Simulation summary

Fe3Pb (P6_3/mmc, No. 194) by EAM (force field) → V/N 16.0 A^3/atom
CNH6F (R3m), +0.5% biaxial strain in the (0001) plane by HSE06+BSE → binding energy Eb of the lowest-energy direct exciton 2.015 eV, energy of the first bright exciton 6.457 eV, n(589 nm) with excitonic effects 1.499
InAl4SbAs4 (R3m), +1% biaxial strain in the (11-20) plane by GGA-PBEsol → E(ε) − E(0) 2.015 meV/atom, mean in-plane stress σ∥ (positive = tensile) 1.278 GPa
CaAl2Ga4 (I4/mmm, No. 139), at the lattice parameters of CaMg2Ga4 by HSE → computed band gap 0.00 eV
InAl3As2Sb2 (Pm) by HSE → enthalpy of formation -0.39 eV atom⁻¹
Li2SnO3 (Cmmm, No. 65), +1.2% uniaxial strain parallel to [100] by TASK → computed band gap 4.11 eV
TaNb2Hg6In3 (Cmmm, No. 65), at the lattice parameters of TaNb2Au6In3 by GGA-PBEsol (remark: without LO-TO splitting) → highest-frequency Γ mode without LO–TO splitting 218 cm^-1
Au2AgSn2 (P-3m1, No. 164) by AM05 → V/N 21.8 A^3/atom
Sc2BiSbSe4Te2 (Cm, No. 8) by GW (G0W0@r2SCAN) → computed Eg^dir 1.476 eV
HfRuTiSi2 (I-4m2, No. 119), at the lattice parameters of HfRuNiSi2 by GGA-PBEsol → mean distance to the closest neighbouring atom 2.376 angstrom, mean distance between the titanium site and the 4 closest atoms 2.347 angstrom
LaTaO4 (Cmc2_1, No. 36) by HSE → computed band gap 5.05 eV
CsCdSbCl6 (P312, No. 149) by HSE06+BSE → binding energy Eb of the lowest-energy direct exciton 1.121 eV, energy of the first bright exciton 3.283 eV, n(589 nm) with excitonic effects 2.054
Lu2O2Te (P-3m1, No. 164), at the lattice parameters of Lu2O2Se by r²SCAN → lowest zone-center optical phonon frequency (negative if imaginary) 112.6 cm^-1
RuCu8 (I4/mmm, No. 139), under 9 GPa pressure by PET-MAD-S 1.6 (machine-learned potential) → lowest zone-center optical phonon frequency (negative if imaginary) 146.2 cm^-1
SnSiO4 (Cmmm) by G0W0+BSE → n(589 nm) with excitonic effects 1.875
B2AsSb (P-4m2, No. 115), -1.5% uniaxial strain parallel to [001] by PBEsol+SOC → computed Eg^dir 0.664 eV
MgV2O6 (C2/m, No. 12), +0.8% biaxial strain parallel to (001) by LAK (remark: doubtful: this method may have relaxed the cell to another structure than the given one) → computed band gap 2.99 eV
Sc3Ir2Zn (P4/mmm, No. 123) by HSE (remark: doubtful) → density of states within about 0.2 eV of the Fermi energy 0.163 states/eV per atom
ordered BeBr1.5I0.5 (Cm, No. 8), at the lattice parameters of Be2Cl3I by DFT-LDA → computed Eg^dir 4.103 eV
Cs2Na2HgP2 (R-3m) by BLYP+D3(BJ) → lowest zone-center optical phonon frequency (negative if imaginary) 34.97 cm^-1
MgHfF6 (Fm-3m) by SCAN+rVV10 (remark: doubtful) → hole effective mass (harmonic mean over directions) 3.270 m_e
AgInTe2 (I-42m, No. 121) by DD-r2SCANH → computed band gap 1.97 eV [observed: AgInTe2 (I-42d): band gap = 0.96 eV]
MgZrTeO6 (P312, No. 149), +2% biaxial strain parallel to (11-20) by HSE → length of lattice vector a 5.319 angstrom, length of lattice vector c 4.624 angstrom, mass density 5.061 g/cm³, mean distance to the closest neighbouring atom 1.971 angstrom, minimum first-shell distance around Mg 2.180 angstrom, longest Mg–neighbour distance in the first coordination sphere 2.338 angstrom
YGa2Ge2 (P-3m1, No. 164), at the lattice parameters of YAl2Ge2 by PBEsol+SOC → density of states within about 0.2 eV of the Fermi energy 0.357 states/eV per atom
Ti3Sn (Pm-3m, No. 221) by vdW-DF-cx → density of states within about 0.2 eV of the Fermi energy 1.471 states/eV per atom
NbPt6Sn (P4/mmm) by GGA-PBEsol → enthalpy of formation -0.52 eV atom⁻¹
half-Heusler VNiSb, under 2.5 GPa pressure by DFT-LDA → magnetic moment per atom 0.63 μ_B/atom
ordered Sn0.125Si0.875 (Cm, No. 8), -1.6% biaxial strain parallel to (001) by r²SCAN → V/N 21.3 A^3/atom
MgB2GeO6 (R-3, No. 148) by HSE06+BSE → binding energy Eb of the lowest-energy direct exciton 0.844 eV, energy of the first bright exciton 5.931 eV, n(589 nm) with excitonic effects 1.839
B2 TiRu (Pm-3m, No. 221), -4.5% uniaxial strain parallel to [111] by SevenNet-l3i5 (machine-learned potential) → V/N 14.5 A^3/atom [observed: unstrained TiRu (Pm-3m): volume = 14.42 Å³/atom (diffraction)]
Ca2CoO3 (P-3m1, No. 164), at the lattice parameters of Ca2MnO3 by r2SCAN+rVV10 (remark: doubtful: the run may have ended in a false, metastable or unconverged electronic or spin state) → density of states within about 0.2 eV of the Fermi energy 0.864 states/eV per atom, electron spin polarization in an energy window around EF -100 %
CaAuZn2Ge (I4mm, No. 107) by HSE → density of states within about 0.2 eV of the Fermi energy 0.264 states/eV per atom